Simulation summary

Formula	Symmetry	System	Theory	Remark	B$_{0}$ [GPa]	measured
RuCoNiGe$_{6}$	P3m1	-	SevenNet-l3i5 (machine-learned potential)	-	120	-
ZnSiN$_{2}$ (zinc silicon nitride)	R3m	-	PBE+D3(BJ)	-	180	-
zincblende SiGe	-	at 4 GPa	r²SCAN	-	102	-
Zn$_{2}$Sc$_{3}$AlO$_{8}$	R$\bar{3}$m	-	SevenNet-0 (machine-learned potential)	-	151	-
CdHgSe$_{2}$	P$\bar{4}$m2	-	GGA-PBE	-	44	-
CdZnSe$_{2}$	P3m1	-	Stillinger-Weber (force field)	-	60	-
SrCaPBr	P4/mmm	-	PET-MAD-S 1.6 (machine-learned potential)	-	42	-
Sr$_{2}$GeTe$_{3}$	P$\bar{3}$m1	-	SevenNet-0 (machine-learned potential)	-	32	-
Ba$_{2}$MgS$_{3}$	P$\bar{6}$	-	SevenNet-0 (machine-learned potential)	-	31	-
CsCl-type RuTi	-	-	GGA-PBEsol	-	234	-
Sc$_{5}$GaN$_{6}$	C2/m	on the lattice of Sc5InN6	PET-MAD-S 1.6+D3(BJ) (machine-learned potential)	-	172	-
In3B2P2As3	R3m	-	MACE-MPA-0 (machine-learned potential)	-	69	-
tetragonal WSi2	I4/mmm	-	GGA-PBE	-	219	bulk modulus = 222 GPa
Al$_{2}$PBi	R$\bar{3}$m	-	SevenNet-l3i5 (machine-learned potential)	-	67	-
Zn$_{2}$GeSnO$_{6}$	R3	-	MACE-MPA-0+D3(BJ) (machine-learned potential)	-	162	-
rocksalt titanium nitride	Fm$\bar{3}$m	-	GGA-PBEsol	-	302	bulk modulus = 292 GPa
TiNbRu2	Fm-3m	-	PET-OMAD-S (machine-learned potential)	-	225	-
NbSiC$_{2}$	R3m	-	PET-OMAD-S (machine-learned potential)	-	196	-
BaCaF2Cl2	P4mm	-	LDA	-	63	-
bcc iron	-	-	SCAN	-	177	bulk modulus = 170 GPa (isothermal)
SrPb$_{3}$	Pm$\bar{3}$m	-	PBE+D3(BJ)	-	38	-
PtCu$_{2}$Al$_{2}$	R3m	-	EAM (force field)	doubtful: it relaxed to a cell whose proportions differ from the given one's by over 8%	119	-
Fe$_{2}$Co$_{3}$Ni$_{3}$	P4mm	-	EAM (force field)	-	160	-
HfNF	F$\bar{4}$3m	-	vdW-DF-C09	-	207	-
Cd$_{3}$SeTe$_{2}$	P$\bar{3}$m1	-	GGA-PBEsol	-	61	-
Au (gold)	Fm$\bar{3}$m	-	optB88-vdW	-	146	bulk modulus = 167 GPa (fcc, 298 K)
B2 CoAl	Pm-3m	-	r2SCAN+rVV10	-	203	bulk modulus = 162 GPa
GaAs (gallium arsenide)	R$\bar{3}$m	-	GFN1-xTB (tight binding)	-	49	GaAs (F-43m): bulk modulus = 74.9 GPa (300 K)
HfNbN2	P-6m2	-	SevenNet-0 (machine-learned potential)	-	292	-
Cs$_{2}$HfMgBr$_{6}$	P$\bar{3}$m1	-	PET-OMat-S (machine-learned potential)	-	12	-
body-centered cubic strontium	-	-	r²SCAN	-	11	Sr (Fm-3m): bulk modulus = 12.1 GPa (isothermal, piston-cylinder compression)
SrAgFeO$_{3}$	P2/m	-	SevenNet-0 (machine-learned potential)	-	63	-